Computed values

With PBE+D3, we obtain for B19 TiPt a formation enthalpy of -0.95 eV per atom. Calculations on B1 lithium bromide with PBE0 (remark: of the electrons alone, at long wavelengths) yield a refraction index of 1.80 and a double refraction of 0.000. As measured, it has a refractive index of 1.784 (NaCl type, at 589 nm, 291 K). With r2SCANh, we obtain for NaCl-type potassium bromide a TO phonon frequency at Γ of 116 1/cm. As measured, it has a zone-centre TO phonon of 114 cm⁻¹. Calculations on spinel ZnFe2O4 (Fd-3m) with LAK yield an average volume per atom of 11.0 Å3/atom. Measurements on ZnFe2O4 (Fd-3m) find a volume of 10.74 Å³/atom (diffraction). With r2SCANh, we obtain for aluminate sodalite Ca4Al6WO16 (I-43m) a theoretical Eg of 5.31 eV. Calculations on ilmenite-type nickel titanium trioxide with r2SCAN+D3 yield an a-axis lattice constant of 5.013 angstrom and a unit cell dimension c of 13.674 angstrom. Experiment gives it a = 5.032, c = 13.792 Å (diffraction). With revPBE+D3, we obtain for rhombohedral BiI3 (R-3) an average volume per atom of 41.0 Å3/atom. When it is measured, the volume is 42.23 Å³/atom (diffraction). Calculations on Cs2 In2 O16 Te6 (P-1) with r2SCAN+D3 yield a formation enthalpy of -1.42 eV per atom. With B3LYP, we obtain for In1 Pd2 Ti1 (Fm-3m) a Ti spin moment of 0.61 μB. Calculations on Heusler Mn2VGa (Fm-3m) with vdW-DF2 yield an average volume per atom of 13.0 Å3/atom. When Mn2VGa (Fm-3m) is measured, the volume is 14.15 Å³/atom (diffraction). With HSE06, corrected for spin-orbit coupling, we obtain for zinc tantalate (ZnTa2O6) (P42/mnm) a formation enthalpy of -2.64 eV per atom. Calculations on benitoite-type BaTiSi3O9 with rev-vdW-DF2 yield a bulk modulus of 114 GPa. Experimentally, it has a bulk modulus of 117.9 GPa (benitoite, low-pressure hexagonal, single crystal, single-crystal X-ray diffraction compression).